1. Cs2CoS2F (P-3m1): HISS calculated maximum gap around the Fermi energy 2.540 eV, calculated E$_{LUMO}$ − E$_{HOMO}$ 2.540 eV
2. SnCd$_2$O$_4$ (Pbam, No. 55): r2SCANh calculated maximum gap around the Fermi energy 1.891 eV, calculated E$_{LUMO}$ − E$_{HOMO}$ 1.891 eV
3. CdCa$_2$I$_6$ (P-31m, No. 162): HSE06+D3(BJ) calculated maximum gap around the Fermi energy 3.478 eV, calculated E$_{LUMO}$ − E$_{HOMO}$ 3.478 eV
4. AgAlSe2 (P-4m2), Ge substituting for Al, 1 in 8: vdW-DF3-opt1 calculated maximum gap around the Fermi energy 0.787 eV, calculated E$_{LUMO}$ − E$_{HOMO}$ 0.000 eV; vs experiment: undoped AgAlSe2 (I-42d): band gap = 2.5 eV
5. RhBiBr$_6$, two-dimensional crystal: HSE03 calculated maximum gap around the Fermi energy 2.576 eV, calculated E$_{LUMO}$ − E$_{HOMO}$ 2.576 eV
6. SnGe$_2$Si$_4$ (Imm2, No. 44), Si$_{Ge}^{×}$ (next to 2 Ge and 2 Sn), 28-atom cell: HSEsol calculated maximum gap around the Fermi energy 0.582 eV, calculated E$_{LUMO}$ − E$_{HOMO}$ 0.582 eV
7. AgAlO2 (Pna21): DD-r2SCANH calculated maximum gap around the Fermi energy 3.526 eV, calculated E$_{LUMO}$ − E$_{HOMO}$ 3.526 eV; vs experiment: band gap = 2.83 eV
8. PtTeCl$_2$, two-dimensional crystal: HISS calculated maximum gap around the Fermi energy 2.676 eV, calculated E$_{LUMO}$ − E$_{HOMO}$ 2.676 eV
9. Sc3Ga3Al2N8 (P-4): sX-LDA calculated maximum gap around the Fermi energy 3.793 eV, calculated E$_{LUMO}$ − E$_{HOMO}$ 3.793 eV
10. Ba3Ru2NiO9 (P-3m1), Fe substituting for Ru, 1 in 4: HSE06 (remark: not the ground state; doubtful: the cell isn't fully relaxed) calculated maximum gap around the Fermi energy 0.565 eV, calculated E$_{LUMO}$ − E$_{HOMO}$ 0.565 eV, net spin magnetic moment per cell 16 Bohr magnetons, largest local spin magnetic moment μ$_{spin}$ 2.998 Bohr magnetons
11. zincblende BP (F-43m, No. 216), Te$_{B}$, 1 in 27: WC (remark: doubtful) calculated maximum gap around the Fermi energy 0.319 eV; vs experiment: undoped BP (zincblende, F-43m): band gap = 2.1 eV (300 K)
12. InAgSiSe$_4$ (I-4, No. 82), Hf$_{In}$, 1 in 5: rVV10 calculated maximum gap around the Fermi energy 1.256 eV, calculated E$_{LUMO}$ − E$_{HOMO}$ 0.000 eV
13. ZnBaCl$_4$ (Pbcn, No. 60): HSE12 calculated maximum gap around the Fermi energy 6.655 eV, calculated E$_{LUMO}$ − E$_{HOMO}$ 6.655 eV
14. Cd4Zn2S3Te3 (P3m1): N12-SX calculated maximum gap around the Fermi energy 1.036 eV, calculated E$_{LUMO}$ − E$_{HOMO}$ 1.036 eV
15. ZrCuCsSe$_3$ (Cmcm, No. 63): DD-r2SCANH calculated maximum gap around the Fermi energy 1.204 eV, calculated E$_{LUMO}$ − E$_{HOMO}$ 1.204 eV
16. BaLiAs (P-6m2, No. 187): evGW@r2SCAN calculated maximum gap around the Fermi energy 1.359 eV, calculated E$_{LUMO}$ − E$_{HOMO}$ 1.359 eV